DFT results

Formula; Space group; Case; measured; Functional; Remark; Result
lithium copper nitride Li6CuN3; P2/c; -; -; DFT-r2SCAN; -; calculated smallest direct band-gap energy Eg,dir 0.78 eV
Th2TeI2; R-3m; -; -; optB86b-vdW; -; "crystal density 8.39 g/cm³; E_hull (compound itself excluded from the hull) 51 meV/atom; N(EF) 0.71 per eV per atom"
KNa(NO3)2; Cc; -; -; r2SCANh; -; calculated VBM–CBM gap 5.0 eV
cesium sodium bromide Cs2NaBr3; Pmmm; -; -; G0W0@r2SCAN, before the exciton; -; calculated G₀W₀ quasiparticle gap (excitonic effects neglected) 6.47 eV
potassium copper sulfide KCu3S2; C2/m; -; band gap 1.46 eV (powder, UV-vis absorption); DFT-HSE06; -; calculated VBM–CBM gap 1.6 eV
Cs10Cu9Br6Cl14; Imm2; -; -; DFT-r2SCAN; the magnetic order is undecided; "max. atomic moment 0.18 μ_B; saturation magnetic polarisation Js 0.01 T; absolute value of the spin polarization at EF 89 %; magnetic energy difference ΔE = E_other − EFM (lowest-energy other order) 1 meV per magnetic atom"
intermetallic Cs3PdSn3Bi; P2_1/m; -; -; DFT-PBE; -; ΔHf -0.4 eV/atom
strontium rhodium silicide SrRhSi3; I4mm; spin polarization neglected; -; DFT-PBE; -; mean atomic volume 18 Å^3/atom
Sr2(SeO3)(SeO4); P-1; -; -; DD-r2SCANH with spin-orbit coupling; -; calculated VBM–CBM gap 7.5 eV
NaAuS; P42/ncm; -; -; DFT-PBE; -; bulk modulus K 31 GPa
CsHBr2; I4/mcm; -; -; r2SCAN+rVV10; -; mean atomic volume 33 Å^3/atom
intermetallic Pd5Bi2; C2/m; -; -; DFT-r2SCAN; -; mean atomic volume 18 Å^3/atom
intermetallic RhPd2Pt5; I4/mmm; -; -; DFT-PBE; -; "crystal density 17.50 g/cm³; E_coh per atom 5.11 eV/atom; N(EF) 2.12 per eV per atom"
calcium molybdenum chloride Ca2MoCl6; Pmma; -; -; r2SCAN+U+rVV10; -; net magnetization 0.0 μB/atom
SrHg(CO3)2; P2_1/c; -; -; DFT-r2SCAN; -; r2SCAN high-frequency relative permittivity 2.87
Cr2S2ICl; Pmm2; -; -; r2SCAN+rVV10; the magnetic order is undecided; "max. atomic moment 2.80 μ_B; saturation magnetic polarisation Js 0.51 T; magnetic energy difference ΔE = E_other − EFM (lowest-energy other order) 0.0 meV per magnetic atom"